- Ti2NbHfO8 (Cmm2, #35), uniaxial strain ε = +1% along [100]: MACE-MPA-0 (machine-learned potential) cell volume per atom 11.8 Å^3/atom
- ZrPtS4 (C2/m): r2SCAN+rVV10 cell volume per atom 21.1 Å^3/atom
- Zn2MgSSe2 (P3m1, #156): DFT (LDA) cell volume per atom 22.3 Å^3/atom
- WO3 (Cmcm, #63), (010) in-plane biaxial strain of +2.4%: vdW-DF-cx cell volume per atom 14.4 Å^3/atom; vs experiment: unstrained WO3 (P21/c): volume 13.24 Å³/atom (diffraction)
- VTlSrF6 (P-31c, #163): PBE+U cell volume per atom 17.6 Å^3/atom
- In3N2Sb (I-4m2): MACE-MPA-0 (machine-learned potential) cell volume per atom 21.4 Å^3/atom
- Ni9Fe12V2B6 (Fm-3m, #225): DFT-PBE cell volume per atom 9.9 Å^3/atom
- Al6Cu2Ni (P-3m1, #164): DFT-PBEsol cell volume per atom 15.5 Å^3/atom